Simulation summary

When unstrained LaN2OTa (alloy, Imma) is measured, the band gap is 2.0 eV (optical measurement). Within HSE06@PBE, LaN2OTa (Fmmm) (+1% [010] uniaxial strain) is found to have a calculated smallest valence-to-conduction band gap at the same k-point of 1.861 eV.